DFT results

GGA-PBE predicts that LuScSe8Ta2 [Cm, monoclinic] (+1.5% (010) biaxial strain) has an electron effective mass of 0.57 m0.
PET-MAD-S 1.6 (machine-learned potential) gives Hg2SSe [P3m1, trigonal] a K0 of 49 GPa.
r²SCAN predicts that Mo3N6WZr2 [P3m1, trigonal] (+2% (11-20) biaxial strain) has a strain perpendicular to the (11-20) plane of -1.382 %.
PET-OMat-S (machine-learned potential) predicts that Ga2LiNaSe4 [C2221, orthorhombic] (remark: without LO-TO splitting) has a highest phonon wavenumber at q = 0 (without LO–TO splitting) of 305 cm⁻¹.
r²SCAN gives AlLa2MnO6 [P4/mmm, tetragonal] (remark: doubtful) a density of states N(E) averaged over approximately EF ± 0.2 eV of 0.074 states/eV per atom and an electron spin polarization in an energy window around EF of 98.21 %.
optB88-vdW predicts that ReMoO6 [P4212] (-1% biaxial strain in the (100) plane) has a density of states N(E) averaged over approximately EF ± 0.4 eV of 0.155 states/eV per atom.
GGA-PBEsol predicts that F6LiMnV [P42nm, tetragonal] has a density of states N(E) averaged over approximately EF ± 0.4 eV of 0.449 states/eV per atom, an electron spin polarization in an energy window around EF of 100 % and a maximum atom-resolved spin moment of 4.056 μ_B.
optB88-vdW predicts that Al2As3Ga2P [P-4m2, tetragonal] (+1% equibiaxial strain in (001), other strain components zero) has a calculated bandgap of 1.08 eV.
GGA-PBE gives Fe6ZnSi [P2/m] a volume per atom of 11.8 Å³ per atom.
AM05 gives antifluorite Na2S [Fm-3m, cubic] a calculated bandgap of 2.57 eV.
GGA-PBE predicts that Br3Cs2I3Pb2 [Cmmm, orthorhombic] (+0.75% (010) biaxial strain) has a calculated bandgap of 1.40 eV. Experimentally, Br3Cs2I3Pb2 (alloy, Pnma) has a band gap of 2.17 eV (film, 295 K, optical absorption).
GGA-PBEsol gives C4TaTi2V [C2/m, monoclinic] (-3% (001) biaxial strain) a maximum first-shell bond length around titanium of 2.212 Å and a strain perpendicular to the (001) plane of 1.673 %.
DFT-LDA predicts that NiPd [Pmmn, orthorhombic] (ferromagnetic (010) planes stacked antiferromagnetically) has a magnetic moment per atom of 0.00 μB/atom.
MACE-MPA-0 (machine-learned potential) predicts that C2Hf2NTi [I4mm, tetragonal] (-4.5% [110] uniaxial strain, lateral dimensions fixed) has a total energy per atom referenced to zero strain of 47.31 meV/atom and an applied uniaxial stress (σ > 0 for tension) of -31.48 GPa.
GGA-PBE gives Mn6IrFeN2 [Fm-3m] a magnetic moment per atom of 0.51 μB/atom.
GGA-PBE gives Au4Zn [R-3m, rhombohedral] (+2.4% equibiaxial strain in (0001), other strain components zero) a mean NN distance of 2.850 Å, a shortest Zn–X distance (X in the first shell) of 2.754 Å and a maximum first-shell bond length around zinc of 2.999 Å.
PET-OMat-S (machine-learned potential) predicts that AlCu3Ni2 [Pm, monoclinic] (-2.4% (001) biaxial strain) has a total energy per atom referenced to zero strain of 13.85 meV/atom and a mean biaxial stress (tension positive) of -8.241 GPa.
GGA-PBEsol gives O8Si3Zr [R3m, rhombohedral] a volume per atom of 20.1 Å³ per atom.
r²SCAN gives Ti2Nb3CrN6 [P3m1] a density of states N(E) averaged over approximately EF ± 0.4 eV of 0.381 states/eV per atom, an electron spin polarization in an energy window around EF of -5.76 % and a maximum atom-resolved spin moment of 2.576 μ_B.
GGA-PBE gives tetragonal O3SrZr [I4/mcm, tetragonal] a mass per unit volume of 5.316 g/cm3, a mean NN distance of 2.208 Å, a cell length a of 5.810 Å, a length of lattice vector c of 8.397 Å and an avg. NN distance at the Zr site (6 neighbors) of 2.105 Å. As measured, it has a density of 5.3 g/cm³ (tetragonal perovskite, 1173 K, theoretical density) and a = 5.85, c = 8.295 Å (tetragonal, high-temperature form, above 900 C).
revPBE predicts that Ge3Pb2Si [Cm, monoclinic] has a density of states N(E) averaged over approximately EF ± 0.2 eV of 0.103 states/eV per atom.
r²SCAN gives Mo7N8W [Cm, monoclinic] (+3% (010) biaxial strain) (remark: doubtful) a total energy per atom referenced to zero strain of 41.04 meV/atom.
SevenNet-l3i5 (machine-learned potential) gives BaO3Sr2 [P-3m1, trigonal] (P3m1 ordering, 17% unlike pairs) a volume per atom of 19.1 Å³ per atom.
DFT-LDA gives Li4RuCo3O8 [R-3m] a density of states N(E) averaged over approximately EF ± 0.4 eV of 0.404 states/eV per atom, an electron spin polarization in an energy window around EF of -22.61 % and a maximum atom-resolved spin moment of 0.447 μ_B.
MACE-MPA-0 (machine-learned potential) predicts that O5V2 [Pmm2, orthorhombic] has a volume per atom of 11.2 Å³ per atom. Experiment gives O5V2 (Pmmn) a volume of 12.65 Å³/atom (diffraction).
GGA-PBE predicts that bcc Sb has a mean NN distance of 3.275 Å, a cell length a of 3.781 Å and an avg. NN distance at the Sb site (8 neighbors) of 3.275 Å.
PBEsol+D3 predicts that BGaP2 [P-4m2, tetragonal] (under an applied pressure of 1.5 GPa) has a calculated bandgap of 0.44 eV.
GGA-PBEsol gives KLi6Sc [R-3m] a heat of formation of 0.20 eV per atom.
GW (G0W0@PBE) gives Pb2SSe [P4/nmm, tetragonal] a calculated bandgap of 0.71 eV. In the lab, PbS0.5Se0.5 (alloy, Fm-3m) shows a band gap of 0.33 eV (300 K).
GGA-PBEsol predicts that β-N4Sn3 has a mass per unit volume of 5.897 g/cm3, a mean NN distance of 2.030 Å, a cell length a of 8.832 Å, a length of lattice vector c of 3.436 Å and a smallest separation between any tin atom and another atom of 2.025 Å. Measurements on N4Sn3 (γ, spinel, Fd-3m) find a density of 7.42 g/cm³.
r2SCAN+SOC predicts that Sc2CN [P4/mmm] has a density of states N(E) averaged over approximately EF ± 0.2 eV of 0.431 states/eV per atom and a mean carrier speed at the Fermi energy of 5.337 10⁵ m/s.
GGA-PBE gives In9La2Mg [P-3m1, trigonal] (-1.5% (0001) biaxial strain) a density of states N(E) averaged over approximately EF ± 0.4 eV of 0.481 states/eV per atom, a total energy per atom referenced to zero strain of 4.209 meV/atom and a mean biaxial stress (tension positive) of -1.739 GPa.